First-principles data

Compound, Symmetry, System, Method, Remark, Result, measured
orthorhombic Ge2SiC, Pmm2, -, r2SCAN+D3(BJ)-ATM, "doubtful: the k-mesh, or the interpolation on it, may be too coarse", mean atomic volume 15.8 Å3/atom, -
tetragonal Ga5P4Sb, I-4m2, -, r²SCAN, -, electron effective mass m* 0.20 mₑ, -
monoclinic RhIr5Si4, C2/m, +1.2% (001) biaxial strain, r²SCAN, -, lattice constant a 12.47 Å; b lattice parameter 4.035 Å; cell parameter along the c axis 6.873 Å; crystal density 13.67 g/cm^3; average nearest-neighbor distance 2.415 Å; smallest first-neighbour distance of iridium 2.385 Å, -
ScSb2Se2S2Br, C2/m, +1% uniaxial strain along [010], DD-r2SCANH, -, computed electronic band gap 1.95 eV, -
Cd3Sb2S4Te2, R-3m, -, r2SCAN+rVV10, -, enthalpy of formation -0.51 eV/atom, -
tetragonal NiMoTa2, P4/mmm, -, HSE, -, DOS near EF (about ±0.2 eV) 0.620 states/eV per atom; average Fermi velocity 3.981 10⁵ m/s; shear modulus (VRH average) 69.88 GPa; Hill-averaged Young's modulus 190.3 GPa; elastic stiffness coefficient c11 378.7 GPa; elastic stiffness coefficient c12 189.7 GPa, -
tetragonal Ni2Fe4Ti5Hf, I4/mmm, -, PET-OMat-S (machine-learned potential), -, shear modulus (VRH average) 56.39 GPa; Hill-averaged Young's modulus 151.4 GPa; maximum phonon frequency at Γ (simulation cell) 294.2 cm-1; energy relative to the composition-weighted average of Hf3Fe2Ni and Ti3Fe2Ni in their P4/mmm forms 19.50 meV/atom; isotropic Poisson ratio (VRH) 0.342; polycrystalline longitudinal sound velocity 5.518 km s⁻¹, -
tetragonal NiNb2, I4/mcm, -, r²SCAN, -, phonon contribution to the basal-plane electrical resistivity at 300 K 69.78 μΩ-cm; c-axis electron-phonon resistivity at 300 K 48.39 μΩ-cm; EPC constant λ 0.790; conduction-electron mean free path at 300 K 1.710 nm, -
cubic SnZnRhRu, F-43m, -, GGA-PBEsol, -, enthalpy of formation -0.31 eV/atom, -
monoclinic Sn2Be2PAs3, C2, +3% (001) biaxial strain, GGA-PBEsol, without LO-TO splitting, ω_max(Γ) 513 cm-1, -
tetragonal MnBaGe, P4/nmm, -, GGA-PBEsol, doubtful: it relaxed to a cell whose proportions differ from the given one's by over 8%, mean atomic volume 27.1 Å3/atom, volume = 26.93 Å³/atom (diffraction)
TaWCN, Pmm2, -, GGA-PBEsol, doubtful, EPC constant λ 0.093; conduction-electron mean free path at 300 K 36.16 nm, -
trigonal CuNb2CS2, P3m1, -, LAK, -, DOS near EF (about ±0.2 eV) 0.235 states/eV per atom, -
triclinic AlGaMgSeS2Te, P1, -, DFT-LDA, -, mean atomic volume 24.2 Å3/atom, -
tetragonal zinc monoxide (ZnO), I4/m, -, GGA-PBEsol, -, mean atomic volume 14.0 Å3/atom, "ZnO (P63mc): volume = 11.90 Å³/atom (293 K, diffraction)"
trigonal TiHfSe2Te2, P3m1, lattice fixed to that of HfZrSe2Te2, rVV10, -, minimum optical phonon frequency ω_min at the Γ point (imaginary modes negative) 18.57 cm-1, -
TiTa3C2P2, P3m1, -, r²SCAN, -, crystal density 10.62 g/cm^3; average nearest-neighbor distance 2.289 Å; lattice constant a 3.267 Å; cell parameter along the c axis 11.45 Å; ⟨d⟩ from the Ta site to its 3 NNs 2.216 Å, -
trigonal GaBiSO6, P312, -, r²SCAN, -, computed electronic band gap 2.87 eV, -
CuPt-ordered InAlP2, R3m, at 3 GPa, r2SCAN+rVV10, -, mean atomic volume 22.0 Å3/atom, -
Sc2AlN3, P21/m, -, r²SCAN, without LO-TO splitting, ω_max(Γ) 725 cm-1, -
TlSnCl3, R-3, -, rVV10, -, elastic stiffness coefficient c11 22.40 GPa; elastic stiffness coefficient c12 18.20 GPa; elastic stiffness coefficient c13 9.85 GPa; elastic stiffness coefficient c33 15.44 GPa; elastic stiffness coefficient c44 2.50 GPa, -
monoclinic CuCaO2, C2/m, lattice fixed to that of CaAuO2, GGA-PBEsol, -, maximum phonon frequency at Γ (simulation cell) 571.0 cm-1, -
tetragonal Al3Fe2Mn, P4/mmm, pressure: 12 GPa, rev-vdW-DF2, -, mean atomic volume 11.3 Å3/atom, -
tetragonal Nb2TaTiGe2, P4mm, -, PET-OMAD-S (machine-learned potential), -, mean atomic volume 16.6 Å3/atom, -